crystal, symmetry, system, functional, remark, result, observed
HfTaAu, P4/nmm, -, DFT-LDA, -, electronic DOS in a window of about ±0.2 eV centered on the Fermi energy 0.754 states/eV per atom, -
ordered Ba0.5Sr0.5ScTe3, Cm, -, Hartree-Fock, -, calculated band gap Eg 6.88 eV, -
Y2ScRh3Ni3In3, Imm2, +1% equibiaxial strain in (010), DFT (PBEsol), -, frequency of the lowest Γ-point optical mode (negative values denote imaginary frequencies) 53.25 cm^-1, -
Zn2SiO4, I-42m, -, DD-r²SCANH, -, calculated band gap Eg 6.48 eV, "Zn2SiO4 (willemite, R-3): band gap 5.4 eV"
AgGaTe2, P1, -, DFT (PBEsol), -, formation energy -0.14 eV atom⁻¹, "AgGaTe2 (I-42d): formation enthalpy -119.6 kJ/mol (298 K, EMF)"
InSbS3, Cmc2_1, uniaxially strained by +2.4% along [010], PBEsol+D3(BJ), -, calculated band gap Eg 0.44 eV, -
Rb2NaIrCl6, Fm-3m, -, DFT (PBEsol), -, volume per atom 25.6 Å3/atom, -
Li3Ag, Cmmm, -, DFT (r2SCAN), -, EPC constant λ 0.479; mean free path of electrons at 300 K 8.838 nm, -
Ta4Mo3, P6/mmm, -, r²SCAN+rVV10, -, calculated band gap Eg 0.00 eV, -
ordered Mg0.4Cd0.4Zn0.2S, Imm2, -, revTPSS, doubtful: it includes the strain energy of another functional's geometry, formation energy -0.96 eV atom⁻¹, -
PbCrF6, R-3m, -, PBEsol+SOC, -, total magnetic moment per atom 0.25 Bohr magnetons per atom, -
MgCd2S2Te, P3m1, +4.5% equibiaxial strain in (0001), DFT (PBEsol), -, elastic strain energy 27.22 meV/atom; mean in-plane stress σ∥ (positive = tensile) 3.554 GPa, -
15R-silicon carbide, -, uniaxially strained by +0.8% along [11-20], hybrid DFT (HSE06), -, volume per atom 10.3 Å3/atom, unstrained SiC (P3m1): volume 10.33 Å³/atom (diffraction)
TiWCu, I4mm, -, MS0, -, electronic DOS in a window of about ±0.2 eV centered on the Fermi energy 0.819 states/eV per atom; average electron speed at the Fermi level 3.344 10⁵ m/s, -
HfNiSi2, P4/nmm, -, DFT-LDA, -, volume per atom 14.2 Å3/atom, -
In2S2Se, Imm2, -, PET-OMAD-S+D3(BJ) (machine-learned potential), -, volume per atom 25.0 Å3/atom, -
Rb2SrMgBi2, P-4m2, -, DFT (r2SCAN), doubtful, hole effective mass mh* harmonically averaged over directions 2.049 m_0, -
wurtzite-stannite copper zinc tin sulfide, -, -, DFT (PBEsol), -, volume per atom 19.4 Å3/atom, "Cu2ZnSnS4 (I-4): volume 20.02 Å³/atom (293 K, diffraction)"
YZrGe, P4/nmm, -, DFT (r2SCAN), -, electronic DOS in a window of about ±0.2 eV centered on the Fermi energy 0.702 states/eV per atom; orientationally averaged unscreened plasma frequency 2.903 eV; in-plane Drude plasma frequency 3.306 eV; intraband plasma energy for polarisation parallel to the c axis 1.850 eV; ρ0λ averaged over transport directions 21.00 10⁻¹⁶ Ω m²; ρ0λ within the basal plane 16.66 10⁻¹⁶ Ω m², -
Ir3Cu, R-3m, fixed Ir3Pt cell, WC, -, electronic DOS in a window of about ±0.2 eV centered on the Fermi energy 0.877 states/eV per atom; average electron speed at the Fermi level 5.165 10⁵ m/s, -
CaPtAs2O8, C2/m, +2% equibiaxial strain in (001), hybrid DFT (HSE06), -, volume per atom 13.4 Å3/atom, -
MgScInAl, Pmmm, -, DFT (r2SCAN), -, a 4.268 angstrom; b lattice parameter 4.320 angstrom; lattice parameter c 4.377 angstrom; volumetric mass density 4.343 g/cm³; mean NN distance 3.036 angstrom, -
BaCa2LaCu, P4/mmm, -, MACE-MPA-0 (machine-learned potential), without LO-TO splitting, highest phonon wavenumber at q = 0 (without LO–TO splitting) 189 cm^-1, -
BaMg2P2, I4/mmm, -, DFT-LDA, -, volume per atom 22.6 Å3/atom, -